Ga₂Se₅ (I4/m), (100) surface plane; DFT-r2SCAN; surface energy 0.18 J/m2
PdAg₂ (C2/m); r2SCAN, with independent particles; film's extinction coefficient k at 365 nm 2.35; film's refractive index n at 365 nm 1.57
K2PtAs2 (Cmcm); DFT-HSE06; net moment 0.00 μB/atom
Y₃Bi₂Se (P-3m1); Eliashberg theory (on r2SCAN's linear response, with PBEsol's spin-orbit correction); Sommerfeld coefficient γ in r2SCAN, with any correction for spin-orbit coupling 6.01 mJ/(mol K²); superconducting temperature by anisotropic Eliashberg theory in r2SCAN, with any correction for spin-orbit coupling 0.0 K; electron-phonon coupling λ in r2SCAN, with any correction for spin-orbit coupling 0.35; superconducting temperature by isotropic Eliashberg theory in r2SCAN, with any correction for spin-orbit coupling 0.0 K; product of λ and the phonons' mean square energy 67.9 meV²; logarithmic mean energy of the phonons that couple in r2SCAN, with any correction for spin-orbit coupling 12.4 meV
Mn3Al5 (P4/mmm); r2SCAN, from the optical spectrum; plasma energy of the free electrons 3.62 eV
Sc4GeTe3 (Cmmm); DFT-PBEsol; energy of formation -1.16 eV/atom
WC-type VN (P-6m2); DFT-r2SCAN; energy of formation -1.35 eV/atom; vs measured: VN (face centred cubic, Fm-3m): formation enthalpy -218 kJ/mol, or -1.13 eV/atom
AgZn2AlO4 (I-42m), temperature: 300; DFT-HSE06; lattice thermal conductivity in its best direction at 300 K by the Boltzmann equation in HSE06 6.17 W/(m K); mean lattice thermal conductivity with one isotope of each element at 300 K by the Boltzmann equation in HSE06 5.95 W/(m K); share of the heat-carrying phonons' scattering that is by four-phonon collisions at 300 K by the Boltzmann equation in HSE06 20.4 %; free path beyond which half of the heat is carried at 300 K by the Boltzmann equation in HSE06 38.9 nm; lattice thermal conductivity along a at 300 K by the Boltzmann equation in HSE06 6.17 W/(m K); lattice thermal conductivity along b at 300 K by the Boltzmann equation in HSE06 6.17 W/(m K)
YCu₂O₄ (C2/c); Boltzmann equation in the hybrid HSE06; share of the lattice thermal conductivity that is tunnelling between modes at 300 K by the Boltzmann equation in HSE06 2.26 %; mean width of the phonons, as a share of their frequency, at 300 K by the Boltzmann equation in HSE06 1.02 %
monoclinic Nb₆C₅; DFT-r2SCAN; phonon-limited resistivity at 300 K along the best direction in r2SCAN 28.55 μΩ cm; product of density and phonon-limited resistivity at 300 K 263.4 μΩ cm g/cm³
Ag₂MgGeO₄ (I-4); Boltzmann equation in r2SCAN; mean width of the phonons, as a share of their frequency, at 300 K by the Boltzmann equation in r2SCAN 10.90 %
AlSiTe₃ (P-31m), temperature: 300; Boltzmann equation in PET-OMAD, on a structure that the potential relaxed and DFT didn't; mean lattice thermal conductivity at 300 K by the Boltzmann equation in a learned potential 3.74 W/(m K); lattice thermal conductivity in its best direction at 300 K by the Boltzmann equation in a learned potential 5.30 W/(m K); lattice thermal conductivity in its worst direction at 300 K by the Boltzmann equation in a learned potential 0.618 W/(m K); ratio of the best direction's lattice thermal conductivity to the worst's at 300 K by the Boltzmann equation in a learned potential 8.59; mean lattice thermal conductivity with one isotope of each element at 300 K by the Boltzmann equation in a learned potential 3.84 W/(m K); mean width of the phonons, as a share of their frequency, at 300 K by the Boltzmann equation in a learned potential 1.99 %
Li5YS4 (P2/m); DFT-r2SCAN; density 2.40 g/cm³; energy above competing phases 17 meV/atom; cohesive energy 4.12 eV/atom
Sc₃Zn₂Al (Cmmm), (110) surface plane; DFT-PBEsol; work function 3.64 eV
Zn₂SnO₄ (R-3); DFT-HSE06; calculated band gap 2.86 eV
BiSeCl (Pnma); DFT-HSE06; calculated band gap 2.53 eV
SrGa₄O₇ (C2/c); HSE06, with r2SCAN's spin-orbit correction; calculated band gap in the photodiode 4.35 eV
CaHgZn2O4 (I-42m), (110) surface; DFT-r2SCAN; ionization energy 5.50 eV
La3Cu2Sn3 (Cmcm); DFT-r2SCAN; ratio of the second-greatest to the greatest of the three principal plasma energies 0.91; share of sunlight that a flat surface absorbs 49 %; transmittance of daylight through a film 10 nm thick 25 %; plasmonic quality −ε1/ε2 at 633 nm 0.00; reflectance at 633 nm 51 %; contrast of the reflectance between polarisations at 633 nm 5 points
chalcopyrite MgSnAs₂; rev-vdW-DF2; energy of formation -0.32 eV/atom
Co2RuAl (Fm-3m), (311) surface; DFT-r2SCAN; surface energy 2.68 J/m2
TaAl₂ (Pnma); DFT-r2SCAN; volume 16.0 Å³/atom
ZrGe₂O₆ (P-31m); Boltzmann equation in r2SCAN; ratio of the best direction's lattice thermal conductivity to the worst's at 300 K by the Boltzmann equation in r2SCAN 1.11; lattice thermal conductivity in its worst direction at 300 K by the Boltzmann equation in r2SCAN 15.95 W/(m K); mean width of the phonons, as a share of their frequency, in r2SCAN at 300 K 1.2 %; mean lattice thermal conductivity at 300 K by the Boltzmann equation in r2SCAN 17.16 W/(m K)
Sc₅Ge₄ (Pnma); G₀W₀@r2SCAN; lifetime of electrons at 2 eV by G0W0 5.7 fs; inelastic mean free path of electrons at 2 eV by G0W0 0.9 nm; inelastic mean free path of electrons at 5 eV by G0W0 0.2 nm; lifetime of holes at 2 eV by G0W0 4.9 fs; inelastic mean free path of holes at 2 eV by G0W0 1.0 nm
SrMgCr(PO₄)₂ (P-1); DFT-r2SCAN; density 3.82 g/cm³; energy above competing phases 53 meV/atom; cohesive energy 5.55 eV/atom
Heusler-type Mn₃Si; DFT-r2SCAN; width of the hyperbolic range of photon energy 0.00 eV; chroma C* 7; lightness L* 73; redness a* -2; yellowness b* -7; least plasma energy over polarisations 3.15 eV
CuGa₂AsS₂ (I-4m2); DFT-r2SCAN; energy of formation -0.59 eV/atom
Y₈Ge₅As (I-4); DFT-r2SCAN; calculated band gap 0.00 eV
YMn6Sn4Ge2 (P6/mmm); DFT-r2SCAN; net moment 0.00 μB/atom; vs measured: saturation moment per atom 0.9846 μB (hexagonal, Ge on 2c, single crystal, 1.8 K, DC magnetization)
NbMoAl₆ (P4/mmm); DFT-r2SCAN; largest atomic moment 0.57 μB; magnetisation 0.00 T; size of the spin polarisation at Fermi level 0.00 %; lead of parallel spins over the best other order -20 meV per magnetic atom
AlSiO₃ (P-31m); DFT-r2SCAN; shear modulus 97 GPa; Young's modulus 244 GPa
Dy₂O₃ (Ia-3), (111) surface plane; r2SCAN+rVV10; surface energy 1.28 J/m2